First-principles data

compound; symmetry; case; functional; remark; result; experimental value
hexagonal GaNbNi2 (20-21) surface; P63/mmc, hexagonal; -; DFT-r2SCAN; -; surface energy 2.53 J/m²; -
tetragonal O4SrW; -; -; G₀W₀@r2SCAN (with r2SCAN's spin-orbit coupling added); -; "theoretical least direct gap by G0W0 with spin-orbit coupling 7.01 eV; theoretical excess of the least direct gap over the band gap by G0W0 with spin-orbit coupling 0.00 eV"; -
monoclinic GdO6RuSr2; P21/c, monoclinic; -; DFT-r2SCAN; without scattering by spins; "lattice thermal conductivity along a at 300 K by the Boltzmann equation in r2SCAN 2.87 W/(m K); lattice thermal conductivity along b at 300 K by the Boltzmann equation in r2SCAN 2.89 W/(m K); lattice thermal conductivity along c at 300 K by the Boltzmann equation in r2SCAN 2.99 W/(m K); mean lattice thermal conductivity with one isotope of each element at 300 K by the Boltzmann equation in r2SCAN 3.03 W/(m K); lattice thermal conductivity in its best direction at 300 K by the Boltzmann equation in r2SCAN 3.36 W/(m K)"; -
cubic AuBe2Ru; Fm-3m, cubic; -; Ziman's formula (on r2SCAN's electron-phonon coupling, with PBEsol's spin-orbit correction); -; rise of the phonon-limited resistivity with temperature at 300 K in r2SCAN, with any correction for spin-orbit coupling 0.428 % per K; -
La3HfSb5; P63/mcm; -; DFT-r2SCAN; -; bulk modulus 62 GPa; -
LiNbO3-type MgO3Ti (10-14) surface; R3c, rhombohedral; -; DFT-r2SCAN; may be polar; surface energy 2.62 J/m²; -
NiAsO3; R3; -; r2SCAN+U; -; net moment 0.00 μB per atom; -
δ-GaSe; -; -; DFT-r2SCAN; -; electronic permittivity 6.76; GaSe (phase not stated): electronic permittivity 7.443 (high frequency)
hexagonal Ir3Sc5; P63/mcm, hexagonal; -; DFT-r2SCAN; -; net moment 0.00 μB per atom; -
rhombohedral Bi2MgTe4; R-3m, rhombohedral; -; r2SCAN+rVV10; -; energy of formation -0.48 eV per atom; -
spinel Sc2Se4Zn; -; -; DFT-r2SCAN; -; bulk modulus 69 GPa; -
cubic BiCHf3; Pm-3m, cubic; -; r2SCAN+rVV10, with independent particles; -; "film's extinction coefficient k at 193 nm 2.40; film's refractive index n at 193 nm 1.36"; -
rhombohedral O13Ti8; R-3, rhombohedral; -; r2SCAN+rVV10; -; net moment 0.00 μB per atom; -
monoclinic AlCa2N3Sr; P21/c, monoclinic; -; DD-RSH-CAM with spin-orbit coupling; -; theoretical band gap 3.78 eV; -
beta-CrO4P; -; -; r2SCAN+U; without scattering by spins; "lattice thermal conductivity along a at 300 K by the Boltzmann equation in r2SCAN+U 40.62 W/(m K); lattice thermal conductivity along b at 300 K by the Boltzmann equation in r2SCAN+U 29.49 W/(m K); lattice thermal conductivity along c at 300 K by the Boltzmann equation in r2SCAN+U 29.99 W/(m K); lattice thermal conductivity in its best direction at 300 K by the Boltzmann equation in r2SCAN+U 40.62 W/(m K); mean lattice thermal conductivity with one isotope of each element at 300 K by the Boltzmann equation in r2SCAN+U 33.61 W/(m K)"; -
trigonal C2Sc2Ta; P3m1, trigonal; -; DFT-r2SCAN; -; volume 14.6 Å³ per atom; -
TaWC; P3m1; -; DFT-r2SCAN; -; "density 15.93 g/cm³; energy above competing phases 98 meV/atom; cohesive energy 8.21 eV/atom; states at Fermi level 0.32 per eV per atom"; -
Mn; Im-3m; (321) surface; DFT-r2SCAN; -; surface energy 1.72 J/m²; -
rhombohedral Ba3O9Ru2; R-3c, rhombohedral; -; DFT-r2SCAN; -; "least plasma energy over polarisations 0.52 eV; ratio of the second-greatest to the greatest of the three principal plasma energies 0.36; share of sunlight that a flat surface absorbs 77 %; transmittance of daylight through a film 10 nm thick 68 %; plasmonic quality −ε1/ε2 at 633 nm 0.00; reflectance at 633 nm 22 %"; -
Cu2InGaO4; P-3m1; -; DFT-r2SCAN; -; volume 12.3 Å³ per atom; -
orthorhombic CdCu2S2SiTe2; Fmm2, orthorhombic; -; DFT-r2SCAN; -; volume 23.3 Å³ per atom; -
monoclinic CdCu2GeS2Te2; C2, monoclinic; -; DFT-HSE06; -; volume 24.2 Å³ per atom; -
In7GaP8; F-43m; -; AMSET without the carriers' screening of phonons (r2SCAN's bands fitted to HSE06's, with spin-orbit coupling); -; "mobility of electrons at 900 K by AMSET 294 cm²/(V s); peak power factor with electrons at 900 K by AMSET 9.5 μW/(cm K²); Seebeck coefficient with 10¹⁹ electrons per cm³ at 900 K by AMSET -173 μV/K; peak figure of merit with electrons at 900 K for an assumed lattice 0.60; mobility of electrons at 900 K by AMSET along the second-best axis 294 cm²/(V s); rate at which polar phonons scatter electrons in the pure crystal at 900 K 41.3 per ps"; -
Sc2SeS; P63/mmc; -; DFT-r2SCAN; -; net moment 0.00 μB per atom; -
monoclinic O6Sr2UZn; P21/c, monoclinic; -; DFT-r2SCAN; -; lattice thermal conductivity in its best direction at 300 K by the Boltzmann equation in r2SCAN 2.75 W/(m K); -
tetragonal ordered CuIn0.5Al0.5Se2; I-4, tetragonal; -; HSE06 with spin-orbit coupling; -; "density-of-states mass of the n side's electrons 0.18 mₑ; theoretical excess of its least direct gap over that gap 0.00 eV"; -
monoclinic S6Sb3Y; P21/m, monoclinic; -; AMSET without the carriers' screening of phonons (r2SCAN's bands fitted to HSE06's, with spin-orbit coupling); -; "share of polar phonons in the pure crystal's scattering of electrons at 600 K 98 %; ratio of the best axis's peak power factor with electrons at 600 K by AMSET to the worst axis's at that doping 13.3; peak power factor with electrons at 600 K by AMSET along the best axis 6.1 μW/(cm K²); conductivity with 10¹⁹ electrons per cm³ at 600 K by AMSET 13 S/cm; mobility with 10¹⁹ electrons per cm³ at 600 K by AMSET 8 cm²/(V s)"; -
rhombohedral SSb2Te2; R-3m, rhombohedral; -; HSE06 with spin-orbit coupling; -; "inversion energy by HSE06 (negative if inverted) -0.27 eV; band gap by HSE06 with spin-orbit coupling 0.26 eV; topological band gap by HSE06 0.26 eV"; -
BaCuScSe3; Cmcm; -; DFT-r2SCAN; -; "density 5.53 g/cm³; energy above competing phases -56 meV/atom; cohesive energy 4.66 eV/atom"; -
TiCrSi4; P2; -; DFT-r2SCAN; -; bulk modulus 160 GPa; -
monoclinic ordered Hg0.5Cd0.5O; C2/m, monoclinic; -; r2SCANh; -; volume 16.0 Å³ per atom; volume 15.04 Å³/atom (diffraction)
Li2BaMg2Ge2; R-3m; -; DFT-PBEsol; -; resistivity at 300 K of a square wire 8 nm wide 169.4 μΩ cm; -